Computed values

| formula | symmetry | case | method | mean atomic volume [Å³/atom] | experiment |
|---|---|---|---|---|---|
| Ca2Ag2Al | Immm | - | HISS | 24.7 | - |
| B31 NiSi | - | uniaxial strain ε = +1% along [100] | HSE06 | 11.8 | unstrained NiSi (Pnma): volume = 12.15 Å³/atom (diffraction) |
| monoclinic CaPb2SnTe4 | No. 10 | - | HSE06 | 33.6 | - |
| orthorhombic In4BSb5 | No. 44 | - | PET-OMAD-S (machine-learned potential) | 30.5 | - |